- tetragonal Ca2Pt3PdGe4 (P-4m2), neutral vacant Ge site (site 1 of 3), 30 atoms per supercell: r²SCAN+D3(BJ)+SOC density of states within about 0.4 eV of the Fermi level 0.487 states/eV per atom
- D03 Fe3Ga (Fm-3m): PBEsol+SOC density of states within about 0.4 eV of the Fermi level 0.983 states/eV per atom, largest spin moment on one atom 2.413 μB, largest orbital moment on one atom, in size 0.081 μB; vs experimental value: ordered moment 1.5 μB (for Fe, 298 K, site A)
- SrPdAu4 (P-6m2), Hf substituting for Sr, 1 in 6: DFT-HSE06 density of states within about 0.4 eV of the Fermi level 0.310 states/eV per atom
- VCo3 (Pm-3m), Sb substituting for Co, 1 in 24: DFT-HSE06 density of states within about 0.4 eV of the Fermi level 0.400 states/eV per atom
- In5AlN3As3 (Cm), Si substituting for As (site 2 of 3), 1 in 9: DFT-PBEsol density of states within about 0.4 eV of the Fermi level 0.100 states/eV per atom
- trigonal Co2AlSi2 (P-3m1), substitutional Na impurity at the Si site, doped with 16.7% sodium: DFT-PBEsol density of states within about 0.4 eV of the Fermi level 0.573 states/eV per atom
- orthorhombic CoNi14Cu (Amm2): DFT-PBEsol density of states within about 0.4 eV of the Fermi level 1.476 states/eV per atom, spin polarisation near the Fermi level -65.07 %, largest spin moment on one atom 1.749 μB
- Sc5GaTe4 (I4/m), neutral Te vacancy, 30-atom cell: DFT-r2SCAN density of states within about 0.4 eV of the Fermi level 0.531 states/eV per atom
- TiTaW4 (Cmmm), V substituting for Ti, 1 in 6: r²SCAN+D3(BJ) density of states within about 0.4 eV of the Fermi level 0.656 states/eV per atom
- monoclinic Co4Ge6SnSi (Cm): DFT-PBEsol density of states within about 0.4 eV of the Fermi level 0.471 states/eV per atom, energy of mixing from Co2Ge3Si and Co2Ge3Sn in the Aem2 structure 12.82 meV/atom
- 4H-BaRuO3 (P63/mmc), Cs substituting for Ba (site 1 of 2), 1 in 8: DFT-PBEsol density of states within about 0.4 eV of the Fermi level 0.609 states/eV per atom
- triclinic Ba4Sn2Bi5 (P-1): SOGGA11 density of states within about 0.4 eV of the Fermi level 0.477 states/eV per atom
- tetragonal NiAl2O4 (I4_1/amd), substitutional Rh impurity at the Ni site, 1 out of 4: DFT-PBEsol (remark: doubtful) density of states within about 0.4 eV of the Fermi level 0.465 states/eV per atom, spin polarisation near the Fermi level -70.29 %, net spin moment of the cell 8.923 μB, largest spin moment on one atom 1.836 μB
- monoclinic W5Mo7 (C2/m): DFT-PBEsol density of states within about 0.4 eV of the Fermi level 0.574 states/eV per atom, shear modulus (Hill average) 140.1 GPa, Young's modulus (Hill average) 363.5 GPa, Poisson's ratio (Hill average) 0.297, longitudinal speed of sound in a polycrystal 5.845 km/s, transverse speed of sound in a polycrystal 3.138 km/s
- tetragonal BaMg2Ag4 (I4/mmm), substitutional Sn impurity at the Mg site, 1 out of 8: r²SCAN+SOC density of states within about 0.4 eV of the Fermi level 0.366 states/eV per atom
- orthorhombic ZrRhPdAu (Pmmm), neutral vacant Au site, 32 atoms per supercell: r²SCAN+SOC (remark: doubtful: the average over energy may be far from the value at the Fermi level itself, and can even change the other way) density of states within about 0.4 eV of the Fermi level 0.137 states/eV per atom
- monoclinic Pt3TeSe5 (Cm): r²SCAN+D3(BJ) density of states within about 0.4 eV of the Fermi level 0.246 states/eV per atom
- cubic MgYCo4 (F-43m): r²SCAN-L density of states within about 0.4 eV of the Fermi level 0.998 states/eV per atom, spin polarisation near the Fermi level -63.86 %, largest spin moment on one atom 1.395 μB; vs experimental value: ordered moment 1 μB (for Co, spontaneous magnetization per Co atom)
- TiCoIr (Imma): r²SCAN-L density of states within about 0.4 eV of the Fermi level 1.386 states/eV per atom
- orthorhombic LaNi2In (Pmma), substitutional Pb impurity at the In site, 1 out of 8: HISS density of states within about 0.4 eV of the Fermi level 0.390 states/eV per atom
- Ti (P6/mmm): mBEEF density of states within about 0.4 eV of the Fermi level 1.043 states/eV per atom
- Sr5Pd2Sn (Fmmm): r²SCAN-L density of states within about 0.4 eV of the Fermi level 0.586 states/eV per atom
- tetragonal YMnPt6 (P4/mmm), substitutional Zn impurity at the Pt site (next to 4 Mn and 8 Pt), 1 out of 24: DFT-HSE06 density of states within about 0.4 eV of the Fermi level 0.488 states/eV per atom, spin polarisation near the Fermi level -2.80 %, largest spin moment on one atom 4.420 μB
- cubic IrPtSi (F-43m): DFT-PBEsol density of states within about 0.4 eV of the Fermi level 0.292 states/eV per atom